Crystal & Symmetry & Case & Method & Result & measured \\
\hline
tetragonal La2Al2Sn & P4/mbm & - & r²SCAN & volume 27.2 Å3/atom & - \\
monoclinic Cu2CdSiSe2S2 & C2 & - & DD-r²SCANH with spin-orbit coupling & theoretical band-gap energy 1.96 eV & - \\
Ti3AlN & Cmcm & (130) surface & LDA & vacuum work function 4.14 eV & - \\
monoclinic SrMg7Hg8O16 & C2/m & - & B3LYP & bandgap calculated with spin–orbit coupling (SOC) 3.67 eV; ρ 7.52 g/cm3; decomposition energy (negative if stable) 38 meV per atom & - \\
perovskite Mn2CrSbO6 & - & - & r²SCAN+U+rVV10 & volume 10.6 Å3/atom & volume = 10.63 Å³/atom (300 K, diffraction) \\
BeGeN2 & Pna21 & interstitial Cu & the study of a defect (r²SCAN, against HSE06's band edges) & defect formation energy E_f (EF at midgap, most favorable chemical potentials) 5.94 eV; interstitial formation energy at mid-gap (elemental reference) 5.94 eV & - \\
AgAsSe2 & R-3m & - & r²SCAN & ρ 6.59 g/cm3; decomposition energy (negative if stable) 69 meV per atom; E_coh per atom 2.78 eV/atom & - \\
monoclinic Cu2Al2Te3S(110) surface & C2 & - & r²SCAN+rVV10 & surface energy γ 0.53 J/m^2 & - \\